Calculated properties

We ran HSE06 on Ni3AuZn (C2/c) and found that its density of states within about 0.2 eV of the Fermi level is 0.461 states/eV per atom.
When orthorhombic Au2V (Cmcm, orthorhombic) (-1.5% uniaxial strain along [100]) is calculated with PBEsol, the volume is 16.0 Å³/atom. As measured, unstrained Au2V (Cmcm) has a volume of 15.93 Å³/atom (diffraction).